DFT results

## ReTe2, sheet
GGA-PBE results
density of states within about 0.2 eV of the Fermi level: 0.722 states/eV per atom

## In2Pd3Ge (space group R-3m), on the lattice of Ca2Pd3Ge
GGA-PBE results
density of states within about 0.2 eV of the Fermi level: 0.558 states/eV per atom

## WNb (space group Cmmm), -1.5% uniaxial strain along [010]
GGA-PBE results
density of states within about 0.2 eV of the Fermi level: 0.648 states/eV per atom
mean Fermi velocity: 7.280 10⁵ m/s
energy relative to the unstrained cell: 2.084 meV/atom
uniaxial stress, positive in tension: -2.795 GPa

## HfTi$_{3}$CN$_{3}$ (space group R3m)
GGA-PBE results
density of states within about 0.2 eV of the Fermi level: 0.360 states/eV per atom

## CdSnS$_{2}$ (space group P4/mmm)
LDA (VWN)+SOC results
density of states within about 0.2 eV of the Fermi level: 0.195 states/eV per atom

## Ni$_{5}$PtMn$_{2}$ (space group Pmmm)
GGA-PBE results
density of states within about 0.2 eV of the Fermi level: 1.032 states/eV per atom
spin polarisation near the Fermi level: 11.81 %
largest spin moment on one atom: 3.220 μB

## AuPtBa$_{2}$As$_{2}$ (space group P$\bar{6}$m2), -1.5% biaxial strain in the (11-20) plane
GGA-PBE results
density of states within about 0.2 eV of the Fermi level: 0.373 states/eV per atom
mean in-plane stress, positive in tension: -1.519 GPa

## Cd3Se2Te (space group Immm)
GGA-PBE results
density of states within about 0.2 eV of the Fermi level: 0.223 states/eV per atom

## ZrNbO$_{4}$ (space group P4/mmm), +3.6% uniaxial strain along [110]
LDA results
density of states within about 0.2 eV of the Fermi level: 0.687 states/eV per atom

## VHf$_{2}$N$_{3}$ (space group P$\bar{3}$m1)
TPSS results
remark: doubtful
density of states within about 0.2 eV of the Fermi level: 0.488 states/eV per atom

## TaSi$_{4}$C$_{5}$ (space group R3m), on the lattice of GeSi4C5
LDA results
density of states within about 0.2 eV of the Fermi level: 0.270 states/eV per atom

## manganese aluminum (MnAl) (space group Pm$\bar{3}$m), on the lattice of MnPt
GGA-PBEsol results
remark: doubtful
density of states within about 0.2 eV of the Fermi level: 1.006 states/eV per atom
mean Fermi velocity: 2.928 10⁵ m/s
spin polarisation near the Fermi level: -21.19 %

## Mo$_{2}$SnCGe$_{2}$ (space group P3m1)
GGA-PBE results
density of states within about 0.2 eV of the Fermi level: 0.784 states/eV per atom

## Al$_{5}$Co$_{2}$Ru$_{3}$ (space group P2/m)
PW91 results
density of states within about 0.2 eV of the Fermi level: 0.634 states/eV per atom

## Hf2CAs (space group R-3m)
GGA-PBEsol results
density of states within about 0.2 eV of the Fermi level: 0.352 states/eV per atom
mean Fermi velocity: 6.159 10⁵ m/s

## Cu$_{3}$Pt (space group C2/m), +6.75% shear strain between [100] and [010]
GGA-PBE results
density of states within about 0.2 eV of the Fermi level: 0.360 states/eV per atom
mean Fermi velocity: 6.699 10⁵ m/s

## GaCCl (space group P$\bar{3}$m1)
LDA results
remark: doubtful
density of states within about 0.2 eV of the Fermi level: 0.119 states/eV per atom

## HfZrTi2NbN5 (space group Imm2)
r²SCAN results
density of states within about 0.2 eV of the Fermi level: 0.402 states/eV per atom

## Nb$_{2}$Sc$_{2}$CN$_{3}$ (space group R$\bar{3}$m), -1% biaxial strain in the (0001) plane
GGA-PBEsol results
density of states within about 0.2 eV of the Fermi level: 0.333 states/eV per atom
energy relative to the unstrained cell: 3.816 meV/atom
mean in-plane stress, positive in tension: -5.192 GPa

## MoVS4, sheet
RPBE results
density of states within about 0.2 eV of the Fermi level: 0.512 states/eV per atom

## MoCrC (space group I$\bar{4}$m2)
GGA-PBEsol results
density of states within about 0.2 eV of the Fermi level: 0.680 states/eV per atom

## MoTiN (space group I4$_{1}$md)
LDA results
density of states within about 0.2 eV of the Fermi level: 0.871 states/eV per atom

## Ni3Au2Cd3 (space group Pmmm), +1.6% biaxial strain in the (001) plane, other dimensions held
r²SCAN results
remark: doubtful
density of states within about 0.2 eV of the Fermi level: 0.384 states/eV per atom

## Ge$_{3}$C (space group P3m1), +1.6% biaxial strain in the (0001) plane
LDA results
density of states within about 0.2 eV of the Fermi level: 0.183 states/eV per atom

## Si$_{2}$GeSn (space group P3m1), +0.8% uniaxial strain along [11-20]
GGA-PBEsol results
density of states within about 0.2 eV of the Fermi level: 0.065 states/eV per atom
energy relative to the unstrained cell: 0.439 meV/atom
uniaxial stress, positive in tension: 0.841 GPa

## NbHfPb$_{2}$O$_{6}$ (space group P4/mmm), -2% uniaxial strain along [100]
GGA-PBE results
density of states within about 0.2 eV of the Fermi level: 0.376 states/eV per atom
energy relative to the unstrained cell: 5.021 meV/atom
uniaxial stress, positive in tension: -6.006 GPa

## AlFeSc$_{2}$O$_{6}$ (space group P4/mmm), at 12 GPa
PBE+U results
density of states within about 0.2 eV of the Fermi level: 0.269 states/eV per atom
spin polarisation near the Fermi level: -43.06 %
largest spin moment on one atom: 2.924 μB

## ReNbGe$_{2}$Si$_{2}$ (space group Cm)
GGA-PBE results
density of states within about 0.2 eV of the Fermi level: 0.236 states/eV per atom

## cubic GaMn$_{3}$ (space group Fm$\bar{3}$m), +1.5% uniaxial strain along [110]
GGA-PBE results
density of states within about 0.2 eV of the Fermi level: 0.911 states/eV per atom
mean Fermi velocity: 1.643 10⁵ m/s
largest spin moment on one atom: 2.697 μB
expt.: unstrained GaMn3 (I4/mmm): ordered moment = 2 μB (powder, for Mn, neutron diffraction)

## ZnGa2GeO6 (space group P-6m2)
LAK results
density of states within about 0.2 eV of the Fermi level: 0.064 states/eV per atom

## W$_{4}$N$_{3}$ (space group I4/mmm), on the lattice of Nb4N3
GGA-PBE results
density of states within about 0.2 eV of the Fermi level: 0.858 states/eV per atom

## Ga$_{6}$La (space group Pm$\bar{3}$m)
r²SCAN results
remark: doubtful: the average over energy may be far from the value at the Fermi level itself, and can even change the other way
density of states within about 0.2 eV of the Fermi level: 1.647 states/eV per atom